Simulation summary

compound & symmetry & case & theory & remark & result & expt. \\
\hline
SrIrO$_4$ (strontium iridium oxide) & #15 & - & DFT (r2SCAN) & - & shear modulus 30 GPa; Young's modulus 78 GPa & - \\
MgFe4Al & F-43m & double counting: fixed, bands: pbesol, kelvin: 600 & PBEsol+DMFT at 600 K with a fixed double counting, paramagnetic & - & paramagnet's gap by DMFT 0.0 eV; mass enhancement by DMFT 3.59; electronic heat capacity coefficient γ by DMFT, per formula unit 180.4 mJ/(mol K²); paramagnet's largest lasting local moment along one axis by DMFT 1.48 μB; largest instantaneous local moment along one axis by DMFT 2.21 μB & - \\
brownmillerite Sr2In2O5 & Ima2 & - & DFT (r2SCAN) & - & shear modulus 46 GPa; Young's modulus 121 GPa & - \\
RbLiPbO3 & P21/m & - & DD-r2SCANH with spin-orbit coupling & - & excess of the least direct gap over the band gap by DD-r2SCANH 0.17 eV & - \\
C$_4$H$_6$O$_3$N$_2$ & #19 & - & r2SCAN+D4 & without LO-TO splitting & highest zone-center phonon frequency 3208 cm⁻¹ & - \\
Ca$_2$AsI & #166 & - & DFT (r2SCAN) & - & formation energy -1.65 eV per atom & - \\
Cs2RbYBr6 & Fm-3m & (211) surface & r2SCAN+rVV10 & perhaps lowered by a distortion & surface energy 0.24 J/m² & - \\
lithium beryllium silicate & #7 & - & DFT (r2SCAN) & - & volume 8.8 Å³ per atom & volume = 8.88 Å³/atom (diffraction) \\
Cd$_2$MnTe$_3$ (cadmium manganese telluride) & #119 & - & hybrid DFT (HSE06) & - & computed least direct gap 2.09 eV & - \\
CdMn2O4 & I41/amd & (114) surface & DFT (r2SCAN) & - & surface energy 1.11 J/m² & - \\
PdIrO$_4$ (palladium iridium oxide) & #10 & (10-2) face & DFT (r2SCAN) & - & surface energy 1.33 J/m² & - \\
Laves phase Bi$_2$Rb & - & - & the RPA on formation and cohesion (on r2SCAN's orbitals) & - & formation energy by the RPA -0.332 eV per atom & - \\
Mg$_3$VO$_4$ (magnesium vanadium oxide) & #13 & - & spin-polarised G0W0@HSE06 (with PBEsol+U's spin-orbit coupling added) & - & splitting of the conduction edge between the spins by G0W0 from HSE06 with spin-orbit coupling 0.00 eV; band gap by G0W0 from HSE06 with spin-orbit coupling 4.26 eV; margin from the conduction edge up to the lowest empty d level by G0W0 from HSE06 with spin-orbit coupling 1.72 eV & - \\
K2Ti4O9 & C2/m & - & hybrid DFT (HSE06) & - & volume 13.4 Å³ per atom & - \\
EuZnGe & P63/mmc & (0001) surface & DFT (r2SCAN) & - & surface energy 1.07 J/m² & - \\
CaCu5-type YFe5 & P6/mmm & - & DFT (r2SCAN) & - & shear modulus 60 GPa; Young's modulus 155 GPa & - \\
Sr$_2$GdMoO$_6$ (strontium gadolinium molybdenum oxide) & #14 & - & hybrid DFT (HSE06) & the magnetic order is undecided & net magnetic moment 0.80 μB per atom & - \\
HgCd$_7$Te$_8$ (mercury cadmium telluride) & #216 & - & r2SCAN+rVV10 & - & density 6.02 g/cm³; energy above competing phases 2 meV/atom; cohesive energy 2.35 eV/atom & - \\
SrCa$_2$Ti$_2$O$_7$ (strontium calcium titanium oxide) & #36 & - & DFT (r2SCAN) & - & net magnetic moment 0.00 μB per atom & - \\
tetragonal lanthanum vanadate & #141 & - & DFT (r2SCAN) & - & net magnetic moment 0.00 μB per atom & - \\
Na$_3$Au$_3$Sb$_2$ (sodium gold antimonide) & #166 & - & r2SCAN+rVV10 & - & formation energy -0.39 eV per atom & - \\
intermetallic Mn$_2$Fe$_3$ & #15 & - & DFT (r2SCAN) & - & density 6.94 g/cm³; energy above competing phases 175 meV/atom; cohesive energy 3.92 eV/atom; states at Fermi level 0.56 per eV per atom & - \\
Rb2NaInF6 & Fm-3m & (100) surface & DFT (r2SCAN) & - & surface energy 0.45 J/m² & - \\
intermetallic Mn$_2$Fe$_5$Al & #139 & - & DFT (r2SCAN) & - & formation energy -0.04 eV per atom & - \\
SrCu$_2$O$_2$ (strontium copper oxide) & #141 & - & r2SCANh & - & volume 14.6 Å³ per atom & - \\
Ti6Ga2C & Fm-3m & no spin & DFT (r2SCAN) & - & formation energy -0.49 eV per atom & - \\
Sc2TiN3 & C2/m & - & DFT (r2SCAN) & - & bulk modulus 240 GPa & - \\
boron nitride & #216 & - & mBJ & - & computed excess of the least direct gap over the band gap in mBJ 4.61 eV & - \\
Ruddlesden-Popper barium orthostannate & #139 & - & DFT (r2SCAN) & - & net magnetic moment 0.00 μB per atom & - \\
LiScSi2O6 & C2/c & - & DFT (r2SCAN) & - & net magnetic moment 0.00 μB per atom & - \\
Ca$_3$K$_2$Si$_3$O$_{10}$ & #2 & - & hybrid DFT (HSE06) & - & computed least direct gap 5.98 eV; density 2.96 g/cm³; energy above competing phases -1 meV/atom & - \\
SnI$_2$Br$_2$ & #15 & - & r2SCAN+rVV10 & - & volume 40.3 Å³ per atom & - \\